Task: estimate the TPSS result for zircon-type CaCrO4.
Answer: formation energy per atom -2.31 eV/atom
Measurements on it find a formation enthalpy of -1379 kJ/mol (tetragonal).

Task: estimate the PBEsol result for GaBN2 (11-20) (#160) (thickness t = 4.3 Å).
Answer: mean NN distance 1.587 Å, film thickness measured between the outermost atomic centers 3.218 Å and closest atom–atom distance 1.447 Å

Q: What does PBEsol give for a Bi_Mn center in MgMnSeTe (#6) (substituted fraction x = 1/8)?
A: The length of lattice vector a is 6.940 Å, the lattice parameter b is 3.966 Å, the unit-cell parameter c is 6.948 Å, the mean dopant-site bond length (CN = 6) is 2.960 Å and the relative change in volume per atom is 2.783 %.

Q: What does PBE+rVV10L+U give for a Zn_Al center (site 2 of 4) in Al4Se3S (#156) (substituted fraction x = 1/16) (remark: doubtful: the moment doesn't fit the electron count, so bands are partly filled on this k-mesh)?
A: The total magnetic moment per cell is 0.548 μB and the largest atomic spin magnetic moment is 0.027 μB.

Task: estimate the PBE result for a Fe_Al center (next to 8 Al, 2 Nb and 2 Ta) in TaNbAl6 (#12) (substituted fraction x = 1/18) (remark: doubtful: it includes the strain energy of another functional's geometry).
Answer: energy of substitution 1.01 eV

Task: estimate the PET-OMat-S (machine-learned potential) result for FeNi2B3 (#12).
Answer: Hill shear modulus 121.4 GPa, Young's modulus E in the Hill approximation 316.0 GPa and maximum zone-centre vibrational frequency of the computational cell 751.2 cm-1

Q: What does PBEsol give for WCrSi4 (C2/m)?
A: The length of lattice vector a is 8.278 Å, the lattice parameter b is 3.141 Å, the unit-cell parameter c is 6.255 Å, the mass per unit volume is 7.676 g/cm^3, the mean NN distance is 2.524 Å and the average nearest-neighbor distance around W (CN = 10) is 2.582 Å.

Q: What does r2SCAN give for a slab model of the (11-20) surface of CoNiSi4 (parent-cubic {110} orientation, thickness of about 9 Å, with replacement of the outermost cobalt by platinum)?
A: The electronic DOS in a window of about ±0.2 eV centered on the Fermi energy is 0.246 states/eV per atom.

Q: What does r2SCAN give for the (111) surface of L12 Fe3Pt (Pm-3m) (6.4 Å film)?
A: The electronic DOS in a window of about ±0.2 eV centered on the Fermi energy is 1.051 states/eV per atom, the spin polarization near the Fermi level is -83.85 % and the largest atomic spin magnetic moment is 3.067 μB.

Task: estimate the PBEsol result for chalcopyrite MgGeP2.
Answer: length of lattice vector a 5.767 Å, unit-cell parameter c 10.54 Å, mass per unit volume 3.010 g/cm^3, mean NN distance 2.380 Å and average nearest-neighbor distance around Mg (CN = 4) 2.535 Å
In experiments on MgGeP2 (sphalerite, F-43m), the density is 2.92 g/cm³ (298 K, X-ray).

Task: estimate the HSE06 result for InAlMgO4 (R3m).
Answer: calculated electronic band gap 4.31 eV

Q: What does PBEsol give for a P_Sb center in FeSb (#63) (substituted fraction x = 1/16)?
A: The energy of substitution is -0.41 eV.

Q: What does HSE06@PBE give for Rh2O3 (0001) (#167) (thickness t = 9.3 Å)?
A: The calculated lowest direct bandgap is 1.730 eV.
When bulk Rh2O3 (III, Pbca) is measured, the band gap is 1.2 eV.

Task: estimate the PBE result for MoP2 (010) (#36) (thickness t = 22.5 Å).
Answer: γ_surf 1.29 J m⁻²

Q: What does PET-MAD-S 1.6+D3(BJ) (machine-learned potential) give for a sheet of W3MoS8 (Cm) (2 layers)?
A: The cleavage energy is 0.54 J m⁻².

Task: estimate the PBE result for BaCa2F6 (010) (#71) (thickness t = 11.7 Å).
Answer: mean NN distance 2.423 Å, film thickness measured between the outermost atomic centers 10.80 Å and closest atom–atom distance 2.256 Å

Task: estimate the revPBE result for NbAlMo (#156).
Answer: calculated electronic band gap 0.00 eV

Task: estimate the LDA result for an atomically thin sheet of 3R-NbSe2 (#160) (2 layers thick) (remark: doubtful: the result may have an error that comes from the set-up or the analysis).
Answer: WF 5.87 eV
Experimentally, NbSe2 (P63/mmc) has a work function of 5.9 eV.

Task: estimate the PBEsol result for Bi2Se3 (010) (#62) (thickness t = 6.2 Å).
Answer: VBM depth below vacuum 4.92 eV

Task: estimate the LDA result for Cd3Zn3TeS2Se3 (10-10) (#157) (thickness t = 18.9 Å) (remark: doubtful: it includes the strain energy of another functional's geometry).
Answer: γ_surf 0.47 J m⁻²

Task: estimate the PBE+D3(BJ) result for Lu (0001) (#194) (thickness t = 21.9 Å).
Answer: electronic DOS in a window of about ±0.2 eV centered on the Fermi energy 2.047 states/eV per atom

Task: estimate the PBE result for a neutral v_Ni center in Ru2RhNiAl4 (#166) (cell size N_atoms = 32).
Answer: electronic DOS in a window of about ±0.4 eV centered on the Fermi energy 0.275 states/eV per atom

Q: What does mBJ give for MgSn4Se3Te2 (Cm)?
A: The calculated electronic band gap is 0.56 eV.

Q: What does PBEsol give for a Cl_Se center (site 3 of 3) in a sheet of Ta2PdSe6 (dopant: Cl, 16.7%) (remark: doubtful)?
A: The WF is 4.84 eV.

Task: estimate the LDA result for Nb2O5 (010) (#59) (thickness t = 6.4 Å).
Answer: electron affinity χ 4.24 eV
In experiments on Nb2O5 (phase not stated), the electron affinity is 4.33 eV.

Q: What does SevenNet-0 (machine-learned potential) give for a neutral v_Ga center (site 1 of 2) in InGaAl2N4 (#8) (pure-element reservoirs, 32-atom supercell)?
A: The E_f is 6.84 eV.

Q: What does PBEsol give for a neutral v_Mo center in W3MoB8 (#156) (cell size N_atoms = 48)?
A: The electronic DOS in a window of about ±0.4 eV centered on the Fermi energy is 0.268 states/eV per atom.

Q: What does PBEsol give for a vanadium atom occupying a Ti lattice site (next to 3 C and 3 N) in Ti2HfCN2 (#156) (dopant: V, 25%)?
A: The electronic DOS in a window of about ±0.4 eV centered on the Fermi energy is 0.383 states/eV per atom.

Task: estimate the PBE result for GaAl4N5 (C2/m).
Answer: formation energy per atom -0.97 eV/atom

Q: What does SevenNet-0 (machine-learned potential) give for a Bi_Sn center (site 1 of 3) in SiSn (#156) (substituted fraction x = 1/12)?
A: The energy of substitution is 0.74 eV.

Q: What does MACE-MPA-0 (machine-learned potential) give for a N_S center in NbSnS2 (#194) (substituted fraction x = 1/16)?
A: The energy of substitution is 1.63 eV.

Task: estimate the PBE result for a Ni_Co center in mattagamite (CoTe2) (dopant: Ni, 25%) (remark: doubtful).
Answer: lattice parameter b 6.334 Å